## RTA (RbTiO5As)
r²SCANh results
calculated band gap E_g: 4.59 eV

## wurtzite MgTe
vdW-DF3-opt2 results
length of lattice vector a: 4.582 Å
c-axis lattice parameter: 7.440 Å
experiment: a = 4.53, c = 7.38 Å (wurtzite)

## CoS2 [Pa-3]
RPBE results
length of lattice vector a: 5.565 Å
experiment: a = 5.53 Å (cP12)

## zinc blende ZnSe [F-43m, cubic]
AM05 results
mean atomic volume: 22.6 Å³ per atom
experiment: volume = 22.55 Å³/atom (diffraction)

## Ca4GdO10B3 [Cm, monoclinic]
rev-vdW-DF2 results
length of lattice vector a: 8.080 Å
length of lattice vector b: 16.033 Å
c-axis lattice parameter: 3.547 Å
angle between the a and c axes: 101.17 deg
experiment: a = 8.105, b = 16.032, c = 3.56 Å (295 K, powder XRD, on the paper's own axes)

## Bi2ZnB2O7 [Pba2]
B3LYP results
formation energy: -1.91 eV atom⁻¹

## TaPbSe2 [P-6m2, hexagonal]
PBE0 results
Debye temperature (Θ_D): 193 K
experiment: Debye temperature = 161 K (from the low-temperature heat capacity, on a single crystal)

## K4Ge(P2S6)2 [C2/c]
r²SCAN+rVV10 results
mean atomic volume: 25.3 Å³ per atom
experiment: volume = 25.91 Å³/atom (293 K, diffraction)